Simulation summary

Compound; Space group; System; Functional; Remark; Result; measured
Ti2HfGeO8; Cmm2, #35; neutral titanium monovacancy (site 2 of 2), 24-atom supercell; PBEsol; doubtful: the moment doesn't fit the electron count, so bands are partly filled on this k-mesh; "total magnetic moment per cell 3.555 Bohr magnetons; largest single-site spin moment (m_max) 0.668 Bohr magnetons"; -
Pb3GeSe4; -; 2D slab; r2SCAN; -; harmonic average of the effective mass of holes over crystal directions 0.262 mₑ; -
Ca2Si2P3Br3; Cm; -; PBEsol; -; average distance between each P atom and its closest neighbour 2.148 Å; -
lithium; Im-3m, #229; -; PET-OMAD-S (machine-learned potential); -; volume per atom 20 Å^3/atom; volume 21.05 Å³/atom (20 K, diffraction)
yttrium chromate(V); I4_1/a, #88; (001) slab, 11.1 Å thick; SevenNet-0 (machine-learned potential); -; surface energy γ 0.5 J m⁻²; -
alpha-gallium nitride; -; neutral interstitial hydrogen atom, in the gallium-rich limit, using a cell of 36 atoms; PET-OMat-S (machine-learned potential); -; formation energy E_f 1.5 eV; -
MoTiS2Te2; P-6m2, #187; bismuth substitutional on molybdenum, Bi doping level: 11.1%; rev-vdW-DF2; -; "a-axis lattice constant 3.412 Å; cell parameter along the c axis 13.20 Å; doped-site bond distance d_avg, averaged over the 6 nearest neighbours 2.749 Å; volumetric strain based on volume per atom 3.275 %"; -
wurtzite CuCl; P63mc; (11-20) surface, 3.7 Å film; RPBE; -; surface energy γ 0.0 J m⁻²; -
NbHfCN; R3m, #160; neutral niobium monovacancy, 28-atom supercell; PW91; -; near-Fermi-level density of states (DOS, window half-width ≈ 0.4 eV) 0.256 states/eV per atom; -
zinc-blende AlAs; F-43m; -; PBE; -; bulk modulus B0 67 GPa; bulk modulus 77 GPa (zincblende)
SnSi7 (tin silicide); P-43m, #215; indium substitutional on tin, 1-in-4 replacement; PBE; -; substitution energy 0.7 eV; -
Ti2MoSi6; C222; (001) surface, 6.5 Å film; PET-MAD-S 1.6 (machine-learned potential); -; surface energy γ 2.0 J m⁻²; -
TiAl3O6 (titanium aluminum oxide); R3, #146; neutral aluminum monovacancy (site 3 of 3), 40-atom cell, chemical potentials of the pure elements; PBEsol; -; formation energy E_f 0.6 eV; -
Sn3SiC4; P-43m, #215; -; PBE; -; "ω_max(Γ) of the simulation cell 671.9 cm^-1; Voigt-Reuss-Hill Poisson ratio ν_VRH 0.217; Vickers hardness (empirical model) 15.04 GPa; longitudinal wave speed cL in a polycrystal 6.724 km s⁻¹; speed of sound (shear waves, polycrystal) 4.042 km s⁻¹; θD^el 543.1 K"; -
lanthanum titanium trioxide; R-3c, #167; -; MACE-MPA-0 (machine-learned potential); -; heat of formation -3.4 eV per atom; -
SnGe6Si; P3m1, #156; neutral germanium antisite on the silicon site, 32-atom supercell; PBE0; -; calculated energy separation between the highest filled and lowest empty states 0.058 eV; -
Hf2TaS5Se; Cm; sheet, 2 layers; PBE+D3(BJ); -; near-Fermi-level density of states (DOS, window half-width ≈ 0.2 eV) 0.296 states/eV per atom; -
MoSiC2; P3m1, #156; iron substitutional on molybdenum (site 1 of 2), 1-in-8 replacement; PBE; doubtful: it includes the strain energy of another functional's geometry; substitution energy 0.5 eV; -
PtPdSi2 (platinum palladium silicide); Pmn2_1, #31; (100) slab, 3.5 Å thick; PET-OMat-S (machine-learned potential); -; surface energy γ 1.1 J m⁻²; -
SnZn2SiN4; Pc, #7; -; PBE+D3; -; volume per atom 12 Å^3/atom; -
In4AlP2As3; I-4m2; -; PBEsol; -; "single-crystal elastic constant C13 49.43 GPa; single-crystal elastic constant C33 89.55 GPa; single-crystal elastic constant C44 40.92 GPa"; -
sodium hydride; Fm-3m, #225; -; PW91; -; "longitudinal wave speed cL in a polycrystal 5.880 km s⁻¹; speed of sound (shear waves, polycrystal) 3.695 km s⁻¹; θD^el 501.9 K"; -
Cu2SO; -; 2D slab; PBE+D2; doubtful: the average over energy may be far from the value at the Fermi level itself, and can even change the other way; near-Fermi-level density of states (DOS, window half-width ≈ 0.4 eV) 0.447 states/eV per atom; -
ScAlN2 (scandium aluminum nitride); R-3m, #166; sulfur substitutional on nitrogen, 1-in-14 replacement; PET-OMat-S (machine-learned potential); -; substitution energy 2.3 eV; -